Compound	Space group	Theory	Result	measured
alpha-niobium dioxide	-	PBE0	single-crystal elastic constant C33 411 GPa; single-crystal elastic constant C44 95.7 GPa; single-crystal elastic constant C66 61.7 GPa	C33 = 388 GPa (single crystal, 293 K), C44 = 94 GPa (low-temperature phase (distorted rutile), at low temperature), C66 = 57 GPa (low-temperature phase (distorted rutile), at low temperature)
monoclinic copper germanium sulfide	-	PBE0	θD 356 K	Debye temperature = 254 K (300 K)
scheelite-type hafnium germanate	-	r²SCAN	cohesive energy per atom 6.42 eV atom⁻¹	-
2-MnP4	P-1	LAK	cell volume per atom 14.9 Å^3/atom	volume = 14.61 Å³/atom (diffraction)